DFT results

Calculations on triclinic Li4Fe5MoO10 (lithium iron molybdenum oxide) (space group P-1) with r2SCAN+U (remark: the magnetic order is undecided) yield a site magnetic moment (max.) of 3.94 Bohr magnetons, a saturation magnetization of 0.00 T and a ferromagnetic stabilization energy relative to the lowest competing magnetic order of -37 meV per magnetic atom.
With DFT (r2SCAN), we obtain for rhombohedral SrLaCrTcO6 (space group R3) a site magnetic moment (max.) of 2.27 Bohr magnetons, a saturation magnetization of 0.00 T and a ferromagnetic stabilization energy relative to the lowest competing magnetic order of -175.1 meV per magnetic atom.
With DFT (r2SCAN), we obtain for orthorhombic Lu2AgRuO6 (lutetium silver ruthenium oxide) (space group Pnnm) a site magnetic moment (max.) of 1.54 Bohr magnetons, a saturation magnetization of 0.00 T and a ferromagnetic stabilization energy relative to the lowest competing magnetic order of -25 meV per magnetic atom.
Calculations on hexagonal CsMnF3 (cesium manganese fluoride) (space group P63/mmc) with r2SCAN+U yield a site magnetic moment (max.) of 4.24 Bohr magnetons, a saturation magnetization of 0.00 T and a ferromagnetic stabilization energy relative to the lowest competing magnetic order of -24 meV per magnetic atom. Experimentally, CsMnF3 (Pm-3m) has an ordered moment of 4.77 μB (for Mn, 10 K, neutron powder diffraction).
With DFT-PBE, we obtain for rhombohedral CuFeF6 (copper iron fluoride) (space group R-3) a site magnetic moment (max.) of 3.29 Bohr magnetons, a saturation magnetization of 0.32 T, an abs(P(E_F)) of 100 % and a ferromagnetic stabilization energy relative to the lowest competing magnetic order of 94 meV per magnetic atom.
Calculations on triclinic Na3ZnMnO5 (sodium zinc manganese oxide) (space group P1) with DFT-PBEsol yield a site magnetic moment (max.) of 1.35 Bohr magnetons, a saturation magnetization of 0.00 T and a ferromagnetic stabilization energy relative to the lowest competing magnetic order of -3 meV per magnetic atom.
Calculations on spinel CdFe2O4 (space group Fd-3m) with DFT (r2SCAN) yield a site magnetic moment (max.) of 3.91 Bohr magnetons, a saturation magnetization of 0.00 T and a ferromagnetic stabilization energy relative to the lowest competing magnetic order of -56 meV per magnetic atom.
With DFT-PBE, we obtain for MgNiMn2O6 (space group R3) a site magnetic moment (max.) of 2.37 Bohr magnetons, a saturation magnetization of 0.48 T and a ferromagnetic stabilization energy relative to the lowest competing magnetic order of -130 meV per magnetic atom.
With DFT (r2SCAN), we obtain for orthorhombic LiCuSbO4 (space group Imma) (remark: the magnetic order is undecided) a site magnetic moment (max.) of 0.67 Bohr magnetons, a saturation magnetization of 0.15 T and a ferromagnetic stabilization energy relative to the lowest competing magnetic order of 0.0 meV per magnetic atom.
Calculations on tetragonal LiNi5O5F (space group P4/mmm) with r2SCAN+U yield a site magnetic moment (max.) of 1.66 Bohr magnetons, a saturation magnetization of 0.00 T and a ferromagnetic stabilization energy relative to the lowest competing magnetic order of -102 meV per magnetic atom.
Calculations on hexagonal WFeB (tungsten iron boride) (space group P-62m) with DFT-PBE yield a site magnetic moment (max.) of 1.28 Bohr magnetons, a saturation magnetization of 0.00 T, an abs(P(E_F)) of 0.0 % and a ferromagnetic stabilization energy relative to the lowest competing magnetic order of -6 meV per magnetic atom. In experiments on WFeB (Pnma), the ordered moment is 0.8 μB (for Fe, 8 K, neutron powder diffraction).
Calculations on orthorhombic AgMnF3 (silver manganese fluoride) (space group Pnma) with DFT (r2SCAN) yield a site magnetic moment (max.) of 4.21 Bohr magnetons, a saturation magnetization of 0.00 T and a ferromagnetic stabilization energy relative to the lowest competing magnetic order of -39 meV per magnetic atom.
Calculations on ScFeAs (space group Pnma) with DFT (r2SCAN) yield a site magnetic moment (max.) of 2.59 Bohr magnetons, a saturation magnetization of 0.50 T, an abs(P(E_F)) of 50 % and a ferromagnetic stabilization energy relative to the lowest competing magnetic order of 53 meV per magnetic atom.
Calculations on orthorhombic EuWB4 (europium tungsten boride) (space group Cmmm) with DFT (r2SCAN) yield a site magnetic moment (max.) of 6.39 Bohr magnetons, a saturation magnetization of 1.08 T, an abs(P(E_F)) of 72 % and a ferromagnetic stabilization energy relative to the lowest competing magnetic order of 17 meV per magnetic atom.
Calculations on PuO3 (space group Pm-3m) with DFT (r2SCAN) yield a site magnetic moment (max.) of 2.26 Bohr magnetons, a saturation magnetization of 0.34 T, an abs(P(E_F)) of 100 % and a ferromagnetic stabilization energy relative to the lowest competing magnetic order of 64 meV per magnetic atom.
With r2SCAN+U, we obtain for FeSb2O3F2 (space group Cmcm) (remark: the magnetic order is undecided) a site magnetic moment (max.) of 3.44 Bohr magnetons, a saturation magnetization of 0.34 T and a ferromagnetic stabilization energy relative to the lowest competing magnetic order of 0.0 meV per magnetic atom.